DFT results

LAK run on Ag2SiS3 (Cmc21) finished: calculated band gap Eg = 2.10 eV
HSE06 run on RbSrSb (P4/nmm), (100) surface, 5.6 Å film finished: calculated band gap Eg = 1.11 eV
HSE06 run on tetragonal Ta5Ru3(110) surface (P4/mmm), 11.2 Å film finished: calculated band gap Eg = 0.00 eV
HSE06 run on SrTiO3 (P21/m), (010) surface, 5.8 Å film finished: calculated band gap Eg = 4.91 eV [expt.: bulk SrTiO3 (cubic perovskite, Pm-3m): band gap = 3.1 eV]
r2SCAN run on tetragonal NaMg2AlSe4(100) surface (I-42m), 12.6 Å film finished: calculated band gap Eg = 2.18 eV
r2SCAN+rVV10 run on hexagonal ScZr3In3(0001) surface (P63/m), 12.2 Å film finished: calculated band gap Eg = 0.00 eV
HSE06 run on orthorhombic MgZnHg2STe3 (Amm2) finished: calculated band gap Eg = 0.68 eV
r2SCAN run on monoclinic Ba2PdPH(100) surface (P21/m), 13.0 Å film finished: calculated band gap Eg = 0.42 eV
HISS run on β-OsP4 (P-1), (001) surface, 18.7 Å film finished: calculated band gap Eg = 1.53 eV [expt.: bulk OsP4 (h, triclinic, P-1): band gap = 0.6 eV (powder, 450 to 500 K, thermal gap, twice the resistivity activation energy, resistivity vs temperature)]
HSE06@PBE run on hexagonal aluminum monoselenide (P63mc), free-standing 2D crystal, 2 layers finished: calculated band gap Eg = 2.34 eV
HSE12s+SOC run on orthorhombic In4GaP4Sb(100) surface (Imm2), 6.3 Å film finished: calculated band gap Eg = 0.31 eV
HSE06 run on monoclinic Rh2AsBi (P21/c) finished: calculated band gap Eg = 0.00 eV
BEEF-vdW run on Fe2CoB2 (P4/mbm), (101) surface, 5.0 Å film finished: calculated band gap Eg = 0.00 eV
HSE06 run on hexagonal SrZnGa (P63/mmc) finished: calculated band gap Eg = 0.00 eV
HSE06 run on orthorhombic Rb2PdCl3I(110) surface (Amm2), 10.3 Å film finished: calculated band gap Eg = 2.53 eV
LDA run on orthorhombic Cu2SiS3(100) surface (Cmc21), 16.2 Å film finished: calculated band gap Eg = 1.57 eV [expt.: bulk Cu2SiS3 (phase not stated): band gap = 2.56 eV]
vdW-DF run on tetragonal CrRh2 (I41/amd) finished: calculated band gap Eg = 0.00 eV
r2SCAN run on tetragonal Ir2CoPt(110) surface (P4mm), 5.7 Å film finished: calculated band gap Eg = 0.00 eV
HSE06 run on trigonal BaMnP2Se8(10-10) surface (P-3), 5.3 Å film finished: calculated band gap Eg = 0.00 eV
HISS run on tetragonal Fe3Pt2Ni(110) surface (P4/mmm), 7.5 Å film finished: calculated band gap Eg = 0.00 eV
HISS+SOC run on Pt3GeBi5, (10-10)-oriented film, about 11 Å thick (on the ordered crystal's own axes) finished: calculated band gap Eg = 0.00 eV
sX-LDA run on Ba2GeBi2 (C2/m), (010) surface, 9.2 Å film (remark: doubtful: the gap is so narrow that the bands may be crossed or inverted) finished: calculated band gap Eg = 0.10 eV
HSE06 run on orthorhombic Ba2HfOS3 (Immm) finished: calculated band gap Eg = 2.62 eV
LDA run on aluminum, (0001)-oriented film, about 14 Å thick, with Ti for the outermost Al finished: calculated band gap Eg = 0.00 eV
HSE06 run on Sc4GaAlN2 (P-6m2), (11-20) surface, 8.0 Å film finished: calculated band gap Eg = 0.00 eV
HSE06 run on orthorhombic AuGa(110) surface (Pnma), 6.2 Å film finished: calculated band gap Eg = 0.00 eV [expt.: bulk AuGa (B31, Pnma): band gap = 0 eV (a metal, no gap)]
HSE06 run on Ba5Se4Te (I4/m) finished: calculated band gap Eg = 2.68 eV
HSE06 run on perovskite BiRhO3(001) surface, 8.0 Å film finished: calculated band gap Eg = 1.39 eV [expt.: bulk BiRhO3 (Pnma): band gap = 1.3 eV (powder, diffuse reflectance)]
HSE12 run on orthorhombic Hf3CuC (Cmcm) finished: calculated band gap Eg = 0.00 eV
r2SCAN run on VMo4GeSi2 (I4/mcm), (101) surface, 8.6 Å film finished: calculated band gap Eg = 0.00 eV
r2SCAN+SOC run on cubic Y6Al2C(111) surface (Fm-3m), 11.1 Å film finished: calculated band gap Eg = 0.00 eV
r2SCAN run on rhombohedral RuNi2Cu2(11-20) surface (R-3m), 5.1 Å film finished: calculated band gap Eg = 0.00 eV